formula	space group	case	expt.	theory	remark	result
Sc₃Pd₂Zn₃Si	P-62m, No. 189	-	-	LDA	doubtful	D(E) averaged from about 0.2 eV below to about 0.2 eV above EF 0.504 states/eV per atom
Nb₄Si₃GeSe₄	I-42m, No. 121	-	-	HSE06+D3(BJ)	-	computed band gap Eg 0.0 eV
CsSbCl₆	R-3, No. 148	(0001) in-plane biaxial strain of +1.2%	-	HSE06	-	computed band gap Eg 3.3 eV
InS	Pnnm	-	smallest direct gap = 2.44 eV (single crystal, 300 K, optical measurements)	HISS	doubtful: the result may owe much to the strain of another method's geometry	computed minimum vertical band gap 2.910 eV
Ba2SnGe	Amm2	-	-	HSE06	-	computed band gap Eg 0.0 eV
CaAl2C2	P-3m1	-	-	r2SCAN+SOC	-	hole eff. mass (directional harmonic avg.) 0.475 m₀
SrCd₂PbTeSe₃	Pm, No. 6	-	-	HSE06	-	computed band gap Eg 1.8 eV
ScPt₂Sn	P4/mmm, No. 123	-	-	LDA	-	D(E) averaged from about 0.2 eV below to about 0.2 eV above EF 0.488 states/eV per atom; ⟨vF⟩ 5.391 10⁵ m/s